compound; symmetry; case; theory; remark; result; observed
SnSi6C; P3m1; neutral C-on-Si antisite (site 2 of 6), 32-atom cell; LAK; doubtful: the k-mesh, or the interpolation on it, may be too coarse; mean density of states in a window of roughly ±0.4 eV centred on EF 0.132 states/eV per atom; -
rhombohedral CoCu2Al4; #166; neutral Cu vacancy, 28-atom cell, chemical potentials of the pure elements; r²SCAN+rVV10; doubtful: it includes the strain energy of another functional's geometry; ΔEf 1.03 eV; -
cubic Zr4CuSe4S4; #216; (001)-oriented surface, t_film = 15.6 Å; TM; -; work function φ 4.57 eV; -
orthorhombic ordered Ta0.5Nb0.5Ni3; #65; -; DFT (r2SCAN); -; mean atomic volume 12.0 Å³ per atom; -
orthorhombic ordered Ta0.25Nb0.75N; #25; substitutional vanadium impurity at the Nb site (site 2 of 3), 16.7% V substitution; r²SCAN+rVV10; -; mean density of states in a window of roughly ±0.4 eV centred on EF 0.214 states/eV per atom; -
GaP; P42/mnm; -; DFT (r2SCAN); -; theoretical minimum direct energy gap 1.651 eV; GaP (zincblende, F-43m): smallest direct gap 2.78 eV (300 K)
triclinic Ti8MoSi3C3; #1; near configuration; optPBE-vdW; -; mean density of states in a window of roughly ±0.4 eV centred on EF 0.569 states/eV per atom; -
trigonal LiBa3Ru2O9; #164; neutral Ba vacancy (site 1 of 2), 30-atom host supercell; DFT-PBEsol; -; mean density of states in a window of roughly ±0.4 eV centred on EF 0.558 states/eV per atom; -
orthorhombic Pt2PdGe; #69; -; v2-sregTM; -; mean density of states in a window of roughly ±0.4 eV centred on EF 0.355 states/eV per atom; -
rock salt YN; #225; substitutional Ca impurity at the Y site, 1/16 substitution; DFT (r2SCAN); -; "unit-cell edge length a 4.900 angstrom; average bond length at the dopant site (6 nearest neighbors) 2.514 angstrom; volume change per atom 0.221 %"; -
Co5NiAl2; Amm2; -; WC; -; "mean density of states in a window of roughly ±0.4 eV centred on EF 1.204 states/eV per atom; spin polarisation in the vicinity of the Fermi level -61.77 %; largest atomic spin magnetic moment 1.268 Bohr magnetons"; -
cubic BaMoO3; -; substitutional Se impurity at the Mo site, 25% Se substitution; DFT (r2SCAN); doubtful: the cell's symmetry or starting geometry may have kept it from a lower structure; "unit-cell edge length a 4.056 angstrom; average bond length at the dopant site (6 nearest neighbors) 2.030 angstrom; volume change per atom 1.265 %"; -
hexagonal La3RhAg2In3; #189; -; PET-OMAD-S (machine-learned potential); -; enthalpy of formation -0.56 eV/atom; -
tetragonal Nb4SiBi2; #140; -; DFT-PBEsol; -; min. optical phonon freq. at Γ (imag. as negative) 59.15 cm-1; -
monoclinic ScNbO4; #15; (010)-oriented surface, t_film = 10.5 Å; hybrid DFT (HSE06); doubtful: the cells may differ in a second way, such as a distortion that only some of them made, so their differences needn't come from the stated change; theoretical minimum direct energy gap 5.018 eV; bulk ScNbO4 (monoclinic wolframite-type, P2/c): band gap 4.8 eV (powder, UV-vis diffuse reflectance)
monoclinic Sn2GeSi3N8; #12; substitutional Pb impurity at the Ge site, 1/4 substitution; hybrid DFT (HSE06); -; "theoretical largest spacing between adjacent energy levels near the Fermi level 2.142 eV; theoretical E_gap (HOMO-LUMO) 2.142 eV"; -
monoclinic K2Hg2SO3Cl4; #11; neutral antisite S on the Hg sublattice (next to 2 Cl), 24-atom host supercell; hybrid DFT (HSE06); -; "average outward displacement of the defect's nearest neighbors -0.004 angstrom; maximum host-atom displacement 0.365 angstrom"; -
monoclinic ordered Cd0.375Hg0.625Te; #8; neutral interstitial H atom, 32-atom host supercell; DFT (r2SCAN); -; maximum host-atom displacement 0.796 angstrom; -
LaPt3Al2; P6/mmm; neutral La vacancy, 36-atom cell; hybrid DFT (HSE06); -; mean density of states in a window of roughly ±0.4 eV centred on EF 0.309 states/eV per atom; -
Rb2ThPbS4; P2/m; -; DFT-PBEsol; -; enthalpy of formation -1.43 eV/atom; -
orthorhombic ScGe2; #63; (001)-oriented surface, t_film = 9.4 Å; DFT-PBEsol; -; work function φ 4.05 eV; -
In2S3; R-3c; Te substituting for S, 1 in 24; DFT (r2SCAN); -; ΔE_sub 1.22 eV; -
BaOsTeO6; P312; neutral Ne interstitial, 27-atom cell; HSE03; doubtful; theoretical largest spacing between adjacent energy levels near the Fermi level 0.988 eV; -
tetragonal CsK4CuO2Se; #123; substitutional F impurity at the O site, 1/8 substitution; DFT (LDA); doubtful; "cell spin magnetic moment 0.000 Bohr magnetons; largest atomic spin magnetic moment 0.000 Bohr magnetons"; -